A (100) slab of orthorhombic Ba6Au2Al (space group Fmmm) (film thickness 8.5 Å) was studied in LDA (remark: doubtful: it includes the strain energy of another functional's geometry), where its γ_surf equals 0.65 J/m^2. Co6AlAgCu6 (space group Pm) was studied in GGA-PBEsol, where its mean separation ⟨d⟩ between silver and its 12 closest neighbors equals 2.625 Å and its mean separation ⟨d⟩ between aluminum and its 12 closest neighbors equals 2.613 Å. Within LDA, the (10-11) surface of LaY4Al2 (space group R-3m) (13.5 Å film) is found to have an electronic density of states near the Fermi level (within about 0.2 eV) of 1.458 states/eV per atom. Within HSE, orthorhombic thallium fluoride (space group Pmmn) is found to have a V/N of 26.3 Å^3/atom. Measurements on TlF (Pma2) find a volume of 20.52 Å³/atom (diffraction). A (10-10) slab of trigonal V2Mo3Cr4 (space group P-3m1) (film thickness 14.5 Å) was studied in r²SCAN, where its WF equals 4.06 eV. Within HSE, orthorhombic Cs3RbBr4F4 (space group Amm2) is found to have a θ_D^el of 135.8 K. A (100) slab of tetragonal HfGeTe (space group P4/nmm) (film thickness 5.8 Å) was studied in HSE, where its WF equals 4.39 eV. Neutral Mo_{i} in cubic Ra2MgMoO6 (space group Fm-3m) (relative to the pure elements, supercell of 30 atoms) was studied in r²SCAN, where its E_form equals 7.54 eV. Within rMS-RPBEl, a slab model of the (110) surface of tin (thickness ≈ 8 Å, Bi substituted for the outermost Sn) is found to have an electronic density of states near the Fermi level (within about 0.2 eV) of 0.451 states/eV per atom. orthorhombic K2MnI3Cl3 (space group Fmm2) was studied in r²SCAN, where its total magnetic moment per atom equals 0.34 μB per atom. A neutral Pd-on-Cm antisite in CmPd3 (space group Pm-3m) (32-atom cell, Cm-rich) was studied in AM05 (remark: doubtful: it includes the strain energy of another functional's geometry), where its E_form equals 4.98 eV. Within mBJ, neutral Vac_{Tl} in tetragonal Li2TlAlSe4 (space group I-4) (supercell of 40 atoms) is found to have a calculated largest eigenvalue gap in the neighborhood of the Fermi level of 1.075 eV and a calculated ε(lowest unoccupied) − ε(highest occupied) of 0.788 eV. Within r²SCAN, tetragonal Cu2GaAl3 (space group P-4m2) is found to have a lattice constant a of 4.048 Å and a c of 5.732 Å. Within r²SCAN, a (001) slab of tetragonal WCr (space group P4/nmm) (film thickness 18.0 Å) is found to have a mean nearest-neighbour distance of 2.553 Å, a slab thickness between the outermost nuclei of 16.13 Å and a shortest interatomic distance of 2.507 Å. Within r²SCAN+SOC, Co_{Sn} in A15 Ta3Sn (with 25% cobalt) is found to have an electronic density of states near the Fermi level (within about 0.4 eV) of 1.090 states/eV per atom. Within GGA-PBEsol, a (11-20) slab of trigonal TlCrOsO6 (space group P312) (film thickness 10.2 Å) is found to have a mean nearest-neighbour distance of 1.877 Å, a slab thickness between the outermost nuclei of 10.28 Å and a shortest interatomic distance of 1.561 Å. Within r²SCAN, orthorhombic YAgS2 (space group P212121) is found to have an E_form of -1.59 eV per atom. Within BEEF-vdW, V2Ni8AlGa (space group P-1) is found to have an electronic density of states near the Fermi level (within about 0.4 eV) of 0.905 states/eV per atom and a mixing enthalpy with respect to C2/m VNi4Al and C2/m VNi4Ga of -1.357 meV/atom. Within GGA-PBEsol, a neutral Cr vacancy (15-fold site) in Cr3CAs (space group Cmcm) (30-atom cell) (remark: not the ground state; doubtful) is found to have a largest displacement magnitude among host-lattice atoms of 0.126 Å. In_{Zn} (next to 1 Pd and 9 Zn) in triclinic LaPdZn11 (space group P-1) (substituted fraction x = 1/22) was studied in r²SCAN, where its substitution energy equals 0.16 eV. A (001) slab of tetragonal TiCuSb (space group I4/mmm) (film thickness 6.7 Å) was studied in r²SCAN, where its WF equals 3.71 eV. A (001) film of RhPt2 (about 12 Å thick, with Ni for the outermost Pt) was studied in LDA, where its calculated VBM–CBM gap equals 0.00 eV. Within HSEsol, neutral La_{Ca} in rhombohedral CaLaFe2O6 (space group R32) (supercell of 40 atoms) is found to have a total magnetization of the cell of 37 μB and a maximum local spin moment of 3.946 μB. A neutral Al vacancy (next to 6 Al, 4 Ni and 4 Pt) in Pt3Ni2CuAl6 (space group Cmmm) (24-atom cell, from the pure elements) was studied in r²SCAN, where its E_form equals 1.89 eV.